First-principles data

Task: estimate the evGW0@r2SCAN result for In3AlP2Sb2 (Cmm2).
Answer: calculated smallest direct gap 0.679 eV

Task: estimate the r2SCAN result for TiNbSi₄C₆ (Pmm2).
Answer: density of states within about 0.4 eV of the Fermi level 0.199 states/eV per atom

Q: What does PBEsol on HSE06 bands+SOC give for the sodium scandium sulfide NaScS₂ (R3m)?
A: The hole mobility at 300 K (mean over directions) is 30.80 cm²/(V s), the hole mobility at 300 K (in the basal plane) is 43.09 cm²/(V s) and the hole mobility at 300 K (along c) is 6.244 cm²/(V s).

Q: What does PET-MAD-S 1.6 (machine-learned potential) give for FrPtCl6 (R-3m)?
A: The elastic constant C44 is 1.75 GPa, the highest zone-centre vibration of the computed cell is 345.5 cm⁻¹, the Poisson's ratio (Hill average) is 0.419, the longitudinal speed of sound in a polycrystal is 2.339 km/s, the transverse speed of sound in a polycrystal is 0.872 km/s and the elastic Debye temperature is 95.42 K.

Task: estimate the r2SCAN result for GeSi₅C₆ (P4̄m2).
Answer: calculated band gap 1.7 eV

Q: What does r2SCAN give for the potassium zirconium fluoride KZrF₅ (Immm) (-1.5% biaxial strain in the (001) plane)?
A: The longest distance from Zr to its first shell of neighbours is 2.063 Å and the strain normal to the (001) plane is 0.107 %.

Task: estimate the PBEsol+SOC result for In₂Al₂AsSb₃ (P3m1).
Answer: calculated band gap 0.0 eV

Task: estimate the PBEsol result for the indium aluminum nitride InAlN₂ (P3m1) (+1.5% uniaxial strain along [0001]).
Answer: volume 13 Å³/atom

Q: What does PET-OMat-S (machine-learned potential) give for In2AlBAs4 (Amm2)?
A: The bulk modulus is 62 GPa.

Task: estimate the HSE06 result for the silver oxide Ag₂O₃ (Fdd2).
Answer: calculated smallest direct gap 2.126 eV

Task: estimate the PBEsol result for the zinc oxide ZnO (P6₃mc) (remark: doubtful).
Answer: mean electronic relative permittivity 5.541 and long-wavelength refractive index (mean over directions) 2.354
Measurements on ZnO (hexagonal, P63mc) find a refractive index of 2.02 (anisotropic). Measurements on ZnO (wurtzite, P63mc) find an electronic permittivity of 3.75.

Q: What does r2SCAN+rVV10 give for Sn2Sc2S5 (P-3m1)?
A: The density is 3.963 g/cm³, the mean distance to the nearest neighbour is 2.677 Å, the lattice constant a is 3.858 Å, the lattice constant c is 15.85 Å and the mean distance from the S site to its first shell of neighbours is 2.748 Å.

Task: estimate the CHGNet 0.3.0 (machine-learned potential) result for Fe₂Al₃Ga intermetallic (C2) (+1% biaxial strain in the (001) plane, other dimensions held) (remark: without LO-TO splitting).
Answer: highest zone-center phonon frequency 368 cm-1

Task: estimate the PBEsol result for Sr₂BaBN₃ (P4/mmm) (remark: without LO-TO splitting).
Answer: highest zone-center phonon frequency 1657 cm-1

Q: What does PBEsol give for Zr3RhZn3Ge2 (P-62m)?
A: The phonon-limited resistivity at 300 K is 36 μΩ cm.

Task: estimate the HSE06 result for wurtzite BN (+1.5% shear strain between [11-20] and [1-100]).
Answer: lowest optical phonon at the zone centre (negative if imaginary) 487.0 cm⁻¹

Task: estimate the r2SCAN+SOC result for Mg₃La₃Sc₃CdIn₂ (Imm2).
Answer: density of states within about 0.4 eV of the Fermi level 0.803 states/eV per atom

Task: estimate the PBEsol result for LuSbO₄ (C2/c).
Answer: elastic Debye temperature 452.8 K

Task: estimate the LDA result for the nickel tantalum phosphide NiTaP₂ (P6₃/mmc).
Answer: volume 13 Å³/atom

Q: What does rVV10 give for InSiS3 (P-31m) (-1% biaxial strain in the (0001) plane)?
A: The lowest optical phonon at the zone centre (negative if imaginary) is 44.35 cm⁻¹.

Q: What does HISS give for CoPdNi₂ intermetallic (R3m) (remark: doubtful: the cell isn't fully relaxed)?
A: The volume is 13 Å³/atom.

Task: estimate the AM05 result for PdSn2 (Pnnm).
Answer: formation energy -0.4 eV/atom
Measurements on PdSn2 (I41/acd) find a formation enthalpy of -150 kJ/mol (at 300 K, by direct drop calorimetry).

Q: What does HSE06 give for KPdO₆Br (P312)?
A: The calculated band gap is 3.2 eV.

Q: What does HSE06 give for CuBC4N4 (P-43m) (-1.5% uniaxial strain along [001])?
A: The calculated smallest direct gap is 4.936 eV, the energy relative to the unstrained cell is 0.170 meV/atom and the uniaxial stress, positive in tension is -0.251 GPa.

Q: What does r2SCAN+SOC give for Al4N2PAs (P3m1)?
A: The formation energy is -0.8 eV/atom.

Task: estimate the HSE06 result for monoclinic Ba₂BiTaO₆.
Answer: calculated band gap 3.5 eV
Experiment gives Ba2BiTaO6 (R-3) a band gap of 3.2 eV (film, 40 nm, optical absorption).

Q: What does SevenNet-l3i5 (machine-learned potential) give for the calcium silver silicide CaAg₅Si (P4/mmm)?
A: The shear modulus (Hill average) is 6.92 GPa, the Young's modulus (Hill average) is 19.97 GPa, the elastic constant C11 is 81.64 GPa, the elastic constant C12 is 52.49 GPa, the elastic constant C13 is 47.76 GPa and the elastic constant C33 is 65.70 GPa.

Q: What does r2SCAN+rVV10 give for the yttrium silver sulfide YAgS₂ (P4̄2₁m)?
A: The volume is 22 Å³/atom.

Task: estimate the HSE03 result for TiTaNbAl (F-43m) (on the lattice of TiTaMoAl).
Answer: calculated band gap 0.0 eV

Q: What does PBEsol give for SrSnSb₂O₈ (C2/m)?
A: The shear modulus (Hill average) is 24.47 GPa, the Young's modulus (Hill average) is 61.10 GPa, the Poisson's ratio (Hill average) is 0.248, the longitudinal speed of sound in a polycrystal is 3.711 km/s, the transverse speed of sound in a polycrystal is 2.147 km/s and the elastic Debye temperature is 287.3 K.

Q: What does rSCAN give for RuPt intermetallic (P4/mmm) (+2.25% shear strain between [100] and [001])?
A: The density of states within about 0.2 eV of the Fermi level is 1.349 states/eV per atom and the mean Fermi velocity is 5.025 10⁵ m/s.

Task: estimate the r2SCAN result for ScZrW4 (F-43m).
Answer: lowest optical phonon at the zone centre (negative if imaginary) 135.5 cm⁻¹